First-principles data

Calculations on Si$_{4}$CSn$_{3}$ (No. 6) (pressure: 0.5 GPa) with r2SCAN (remark: doubtful: the k-mesh, or the interpolation on it, may be too coarse) yield a D(E) averaged from about 0.2 eV below to about 0.2 eV above E$_{F}$ of 0.184 states/eV per atom. Calculations on Hg5S3SeTe (Imm2) with PBEsol yield a cell volume per atom of 27.9 Å3/atom. With PBE+D3, we obtain for CsAgF$_{2}$ (No. 123) a cell volume per atom of 21.9 Å3/atom. In the lab, unstrained MgGeO3 (Pbca) shows an optical gap of 5.68 eV (polycrystal, 295 K, diffuse reflectance). With PBEsol, we obtain for MgGeO$_{3}$ (No. 12) (-2% isotropic strain within the (001) plane) a calculated band gap of 2.99 eV.